Calculated properties

Within DFT-r2SCAN, Ni3Sn2O2 (R-3m) is found to have a ΔH_f of -0.5 eV atom⁻¹. boron thiophosphate (I-4) was studied in MACE-MPA-0 (machine-learned potential), where its ΔH_f equals -0.3 eV atom⁻¹. Within DFT (LDA), HfWN2 (P-6m2) is found to have a ΔH_f of -1.6 eV atom⁻¹. Within PET-OMat-S+D3(BJ) (machine-learned potential), B4PAsSb2 (I-42m) is found to have a ΔH_f of 0.2 eV atom⁻¹. Mg4Ag4Bi3Sb (P-43m) was studied in DFT-PBEsol, where its ΔH_f equals -0.2 eV atom⁻¹. ZrVSi2 (P4/mmm) was studied in DFT-PBEsol, where its ΔH_f equals -0.3 eV atom⁻¹. TaWN (P4/nmm) was studied in DFT-PBEsol, where its ΔH_f equals -0.9 eV atom⁻¹. Ir2CS (P6_3/mmc) was studied in DFT-PBEsol, where its ΔH_f equals 0.7 eV atom⁻¹. Li2Zn2AsP (P-4m2) (2/2 SL) was studied in DFT (LDA), where its ΔH_f equals -0.5 eV atom⁻¹. Within SevenNet-0 (machine-learned potential), Mo3Ag (Cmmm) is found to have a ΔH_f of 0.3 eV atom⁻¹. anti-CdI2-type tantalum hemicarbide was studied in DFT-PBE, where its ΔH_f equals -0.6 eV atom⁻¹. Experimentally, it has a formation enthalpy of -203 kJ/mol (298 K). Within RPBE, Ta2Ag (P-3m1) (remark: doubtful: it includes the strain energy of another functional's geometry) is found to have a ΔH_f of 0.4 eV atom⁻¹. Within LAK, InGaNAs (R3m) (remark: doubtful: it includes the strain energy of another functional's geometry) is found to have a ΔH_f of 0.1 eV atom⁻¹. Within DFT-PBEsol, BaAlSi (P-6m2) is found to have a ΔH_f of -0.4 eV atom⁻¹. Within DFT-r2SCAN, ScGaAlN3 (P3m1) is found to have a ΔH_f of -1.2 eV atom⁻¹. Within PET-OMat-S (machine-learned potential), Pd2In3 (P-3m1) is found to have a ΔH_f of -0.5 eV atom⁻¹. Experimentally, it has a formation enthalpy of -285 kJ/mol (300 K, high-temperature direct drop calorimetry). CaZn2Sb2 (P-3m1) was studied in DFT-PBEsol, where its ΔH_f equals -0.4 eV atom⁻¹. InAl2P2N (P3m1) was studied in PET-OMAD-S (machine-learned potential), where its ΔH_f equals -0.4 eV atom⁻¹. Within r2SCAN+D3(BJ), B1 strontium sulfide is found to have a ΔH_f of -2.6 eV atom⁻¹. Experiment gives SrS (Fm-3m) a formation enthalpy of -2.344 eV/atom (298 K). Within DFT (LDA), Al3P2N (Imm2) (remark: doubtful: it includes the strain energy of another functional's geometry) is found to have a ΔH_f of -0.8 eV atom⁻¹. Within PET-OMAD-S (machine-learned potential), Rb3LiI4 (Pm-3m) is found to have a ΔH_f of -1.4 eV atom⁻¹. Within DFT (LDA), Sc3YN (Pm-3m) is found to have a ΔH_f of -0.8 eV atom⁻¹. Within AM05, HfTi2C3 (P-3m1) is found to have a ΔH_f of -0.9 eV atom⁻¹. Within PET-OMAD-S (machine-learned potential), Al3Ag (P4/mmm) is found to have a ΔH_f of 0.0 eV atom⁻¹.